{"compound": "diamond cubic silicon", "method": "LAK", "remark": "without LO-TO splitting", "top zone-centre optical mode [cm⁻¹]": 524, "observed": "highest zone-centre phonon = 520 cm⁻¹ (diamond cubic, single crystal, micro-Raman)"}
{"compound": "NaCl-type barium selenide", "method": "PBEsol", "remark": "of the electrons alone, at long wavelengths", "index of refraction (n)": 2.34, "birefringence δ": 0.000, "observed": "refractive index = 2.268 (cubic, at 589 nm, 298 K)"}
{"compound": "yttrium platinum antimonide", "space_group": "F4̄3m, #216", "method": "revPBE", "atomic volume [Å3/atom]": 24.6, "observed": "volume = 23.05 Å³/atom (diffraction)"}
{"compound": "neodymium orthophosphate", "space_group": "P2₁/c, #14", "method": "BEEF-vdW", "atomic volume [Å3/atom]": 12.7, "observed": "volume = 12.14 Å³/atom (diffraction)"}
{"compound": "Au₃Ho", "space_group": "Pmmn, #59", "method": "r2SCAN", "atomic volume [Å3/atom]": 19.5, "observed": "volume = 19.13 Å³/atom (diffraction)"}
{"compound": "half-Heusler SnPtHf", "method": "HSE06", "calculated minimum direct band gap [eV]": 2.46}
{"compound": "CdGdCsSe₃", "space_group": "Cmcm, #63", "method": "optB88-vdW", "atomic volume [Å3/atom]": 31.9, "observed": "volume = 31.48 Å³/atom (153 K, diffraction)"}
{"compound": "calcium hexaboride", "space_group": "Pm3̄m, #221", "method": "revTPSS", "calculated band gap [eV]": 0.00, "observed": "band gap = 1.0 eV (at X point, approximate, ARPES)"}
{"compound": "cubic pyrochlore Re₂Cd₂O₇", "method": "HSE06+D3", "ΔEf [eV atom⁻¹]": -1.32}
{"compound": "half-Heusler NiMnSb", "space_group": "F4̄3m, #216", "method": "LDA", "ΔEf [eV atom⁻¹]": -0.04}
{"compound": "NiWO4", "space_group": "P2/c", "method": "HSE06", "optical dielectric constant": 4.86}
{"compound": "KAg2SbS3", "space_group": "P-1", "method": "vdW-DF2", "calculated band gap [eV]": 1.68}
{"compound": "VAgK₂S₄", "space_group": "Fddd, #70", "method": "r²SCANh", "calculated band gap [eV]": 2.23}
{"compound": "aluminium oxychloride", "space_group": "Pmmn, #59", "method": "HSEsol", "calculated minimum direct band gap [eV]": 7.56}
{"compound": "Os₂RbO₆", "space_group": "Fd3̄m, #227", "method": "HSEsol", "calculated band gap [eV]": 0.21, "observed": "band gap = 0 eV (a metal, no gap)"}
{"compound": "CrSc₃O₆", "space_group": "R3̄, #148", "method": "optB86b-vdW", "atomic volume [Å3/atom]": 11.3}